Q: What does PBE+D3(BJ) give for VSnSe4 (space group P-3m1) (-0.75% uniaxial strain along [11-20])?
A: The average Poisson strain is 0.248 %.

Q: What does PBE give for Co3GePtSi3 (space group No. 6) (biaxial ε∥ = +1.2%, (001) plane)?
A: The first-shell Ge bond distance (max.) is 2.827 angstrom and the (001) out-of-plane strain is -1.068 %.

Q: What does HSE06@PBE give for ordered W0.75Mo0.25S2 (space group No. 25) (biaxial ε∥ = -1.2%, (010) plane)?
A: The calculated energy gap is 1.3 eV.
When W0.75Mo0.25S2 (alloy, P63/mmc) is measured, the band gap is 2.27 eV (1 layer, 300 K, scanning tunnelling spectroscopy).

Task: estimate the WC result for Fe (space group Fm-3m) (remark: doubtful).
Answer: near-Fermi-level density of states (DOS, window half-width ≈ 0.2 eV) 1.605 states/eV per atom and avg. Fermi velocity vF 3.784 10⁵ m/s

Task: estimate the GFN1-xTB (tight binding) result for Co2NiRuSi8 (space group No. 10) (biaxial ε∥ = -3.6%, (100) plane).
Answer: volume per atom 15 Å³ per atom

Task: estimate the PBE+U result for La3Cr5TiO14 (space group P321).
Answer: highest spin magnetic moment among all atomic sites 2.920 μ_B

Q: What does PBEsol give for CuZr (space group No. 8) ((010) biaxial strain, ε∥ = +2%, ε⊥ = 0)?
A: The near-Fermi-level density of states (DOS, window half-width ≈ 0.2 eV) is 1.046 states/eV per atom, the strain energy per atom is 10.77 meV atom⁻¹ and the average in-plane stress (tensile positive) is 5.052 GPa.

Task: estimate the GFN1-xTB (tight binding) result for InAlP2 (space group P3m1) (+2% biaxial strain in the (11-20) plane).
Answer: strain energy per atom 7.440 meV atom⁻¹ and average in-plane stress (tensile positive) 2.487 GPa

Task: estimate the LDA result for indium monoselenide (space group No. 160) (external pressure of 1.5 GPa).
Answer: calculated smallest direct gap 0.195 eV
When InSe (rhombohedral, R3m) at ambient pressure is measured, the smallest direct gap is 1.35 eV.

Q: What does MACE-MPA-0 (machine-learned potential) give for Ba2O6RuZr (space group No. 12)?
A: The Voigt–Reuss–Hill shear modulus is 59.33 GPa, the E_VRH is 154.4 GPa, the νH is 0.301, the longitudinal wave velocity of the polycrystalline aggregate is 5.720 km s⁻¹, the polycrystalline shear wave velocity is 3.052 km s⁻¹ and the Debye characteristic temperature from elastic data is 414.6 K.

Task: estimate the AM05 result for lanthanum ferrite (space group No. 221) (keeping the LaAlO3 lattice).
Answer: near-Fermi-level density of states (DOS, window half-width ≈ 0.2 eV) 0.483 states/eV per atom, spin polarization near the Fermi level -65.44 % and highest spin magnetic moment among all atomic sites 2.284 μ_B
When unstrained LaFeO3 (Pnma) is measured, the ordered moment is 3.77 μB (powder, for Fe, time-of-flight neutron diffraction).

Task: estimate the PBEsol result for Mo4S3Se3Te2 (space group P3m1) (remark: doubtful: the gap is so narrow that the bands may be inverted).
Answer: electron effective mass 0.74 m_0

Q: What does PBEsol give for ScBiO3 (space group I4/mcm)?
A: The calculated energy gap is 0.0 eV.

Task: estimate the r2SCAN result for BiCl6K2Rb (space group No. 225).
Answer: cell length a 11.49 angstrom, ρ 2.562 g/cm3 and mean distance to the closest neighbouring atom 3.004 angstrom

Q: What does PBE+D3(BJ) give for Bi3STe2 (space group No. 164)?
A: The cell length a is 4.316 angstrom, the lattice constant c is 23.27 angstrom, the ρ is 8.087 g/cm3 and the mean distance to the closest neighbouring atom is 2.992 angstrom.
In experiments on Bi3STe2 (P-3m1), a = 4.316, c = 23.43 Å (X-ray diffraction) and the density is 8.03 g/cm³ (sulphotsumoite, from X-ray cell).

Q: What does PBEsol give for yttrium niobate (space group No. 119) (external pressure of 8 GPa)?
A: The change in cell volume is -4.449 %.